First-principles data

With SevenNet-l3i5 (machine-learned potential), we obtain for α-TiO in C2/m a V/N of 10.9 Å3/atom. Experimentally, it has a volume of 10.80 Å³/atom (diffraction).
With CHGNet 0.3.0 (machine-learned potential), we obtain for ordered In0.6Al0.4As0.4Sb0.6 in Imm2, No. 44 a V/N of 30.8 Å3/atom.
With PBE, we obtain for Co7AgO8 in R-3m, No. 166 (under uniaxial strain of +1.5% in the [0001] direction) a V/N of 9.8 Å3/atom.
Calculations on CuFeY in Imma, No. 74 with MACE-MPA-0 (machine-learned potential) yield a V/N of 16.6 Å3/atom.
Calculations on Hf3Ge2 in P4/mbm, No. 127 with PBE yield a V/N of 19.1 Å3/atom.
Calculations on Pb3Si5C4 in P3m1, No. 156 (under 8 GPa pressure) with PBEsol yield a V/N of 15.7 Å3/atom.
With PBE, we obtain for MgSiSb2 in R-3m, No. 166 a V/N of 25.1 Å3/atom.
Calculations on SiC in Pmma, No. 51 with PBEsol yield a V/N of 10.7 Å3/atom. When SiC (R3m) is measured, the volume is 10.35 Å³/atom (diffraction).